Simulation summary

formula & symmetry & case & theory & remark & volume [Å³ per atom] & measured \\
\hline
MnWF6 & R-3 & -0.8% biaxial strain in the (0001) plane & PET-OMat-S (machine-learned potential) & - & 16.5 & - \\
Ga$_3$O$_4$ & Fd$\bar{3}$m, cubic & - & GGA-PBE & - & 11.5 & - \\
GaAlAs$_2$ & P3m1, trigonal & biaxially strained by -1.6% in the (0001) plane & PET-OMat-S (machine-learned potential) & - & 23.1 & - \\
Na2AgAl3O6 & C2/c & - & r²SCAN+D3(BJ) & - & 9.7 & - \\
K$_2$SeBr$_6$ & Fm$\bar{3}$m, cubic & -1% axial strain in the [110] direction & r²SCAN & - & 31.9 & unstrained K2SeBr6 (Fm-3m): volume = 30.91 Å³/atom (diffraction) \\
CaFeO2 & P4/mmm & - & GGA-PBE & - & 12.0 & volume = 12.69 Å³/atom (diffraction) \\
GaAlNP & Cm, monoclinic & - & MACE-MPA-0 (machine-learned potential) & - & 15.4 & - \\
Y$_3$Sc$_3$FeSb$_2$ & Amm2, orthorhombic & - & GGA-PBEsol & - & 23.5 & - \\
GeSi$_2$O$_6$ & C2, monoclinic & - & LDA & - & 12.1 & - \\
Li$_6$CoSb$_2$ & P$\bar{6}$2m, hexagonal & - & GGA-PBEsol & - & 17.4 & - \\
Sn$_3$Ge$_5$ & Pm, monoclinic & biaxially strained by +0.5% in the (001) plane & PET-OMAD-S (machine-learned potential) & - & 27.4 & - \\
MgTiO$_3$ & P4mm, tetragonal & - & GGA-PBEsol & - & 12.2 & MgTiO3 (R-3): volume = 10.25 Å³/atom (diffraction) \\
KCrF3 & Pm-3m & - & GGA-PBEsol & - & 14.0 & KCrF3 (I4/mcm): volume = 14.69 Å³/atom (diffraction) \\
MgSnO$_2$ & P4mm, tetragonal & - & r²SCAN+D3(BJ) & - & 17.3 & - \\
CuScO$_2$ & P4/mmm, tetragonal & - & GGA-PBEsol & - & 10.3 & CuScO2 (P63/mmc): volume = 12.78 Å³/atom (11 K, diffraction) \\
WReS$_2$Se$_2$ & P$\bar{6}$m2, hexagonal & biaxially strained by +1.5% in the (0001) plane & rev-vdW-DF2 & - & 19.1 & - \\
24R-SiC & - & - & vdW-DF-C09 & - & 10.6 & volume = 10.37 Å³/atom (24-layer polytype, diffraction) \\
hedenbergite (CaFeSi$_2$O$_6$) & - & -1.5% axial strain in the [001] direction & PET-OMat-S (machine-learned potential) & - & 11.7 & unstrained CaFeSi2O6 (C2/c): volume = 11.35 Å³/atom (diffraction) \\
CsPbClBr$_2$ & P4/mmm, tetragonal & - & LDA & - & 37.3 & - \\
CaPt$_2$Al$_9$ & P6/mmm, hexagonal & biaxially strained by -1% in the (0001) plane & GGA-PBE & - & 18.9 & - \\
KMn$_2$F$_5$ & Imma, orthorhombic & - & PBE+U & - & 17.1 & - \\
ScZn2Te3Cl & P-6m2 & - & optB88-vdW & - & 25.0 & - \\
RuAl$_2$ & P4/mmm, tetragonal & - & GGA-PBEsol & - & 16.5 & - \\
AuSbAsCl & P3m1, trigonal & - & LDA & - & 21.8 & - \\
BaCaTi$_2$O$_6$ & Imm2, orthorhombic & biaxially strained by +1% in the (001) plane & MACE-MPA-0+D3(BJ) (machine-learned potential) & - & 12.4 & - \\
Ge$_{13}$Si$_3$ & Cm, monoclinic & - & GFN1-xTB (tight binding) & - & 23.9 & - \\
NbPO5 & P4/nmm & -3% biaxial strain in the (001) plane & RPBE & - & 13.4 & unstrained NbPO5 (P4/n): volume = 11.97 Å³/atom (diffraction) \\
Pb$_2$Bi$_2$Se$_5$ & P$\bar{3}$m1, trigonal & biaxially strained by -1% in the (0001) plane & GFN1-xTB (tight binding) & - & 25.7 & - \\
LiV3Fe2O8 & R3m & - & PBE+U & - & 11.0 & - \\
hexagonal-diamond Ge & - & at a pressure of 3 GPa & r²SCAN & - & 22.0 & Ge (Fd-3m) at ambient pressure: volume = 22.64 Å³/atom (298 K, diffraction) \\
TaWCo$_6$ & P$\bar{6}$m2, hexagonal & biaxially strained by +1.5% in the (0001) plane & MACE-MPA-0 (machine-learned potential) & - & 12.2 & - \\
MnFe & P4/mmm, tetragonal & - & r²SCAN & doubtful & 10.2 & - \\